DFT results

r2SCAN run on HfAgNaF₆ (space group #174) finished: formation energy = -3.21 eV/atom
r²SCAN+rVV10 run on Ta₂HfCuS₆ (space group #193) finished: formation energy = -1.20 eV/atom
r²SCAN+rVV10 run on Cr₂Cs₉P₄H₅ (space group #139) finished: formation energy = -0.36 eV/atom
r²SCANh run on ScLiO₂ (space group #141) finished: formation energy = -3.28 eV/atom
rev-vdW-DF2 run on RbI (space group #87) finished: formation energy = -1.42 eV/atom; vs measured: RbI (Fm-3m): formation enthalpy = -330 kJ/mol, or -1.7 eV/atom (298 K, thermochemical table)
r²SCAN+U run on Mn₃Li₃Rb₂O₈ (space group #21) finished: formation energy = -1.69 eV/atom
r²SCAN+rVV10 run on KF (space group #65), non-spin-polarized finished: formation energy = -2.93 eV/atom; vs measured: KF (Fm-3m): formation enthalpy = -567 kJ/mol (298.15 K, National Bureau of Standards evaluated thermochemical data)
r²SCAN+rVV10 run on RuCl₂F₂ (space group #55) finished: formation energy = -1.41 eV/atom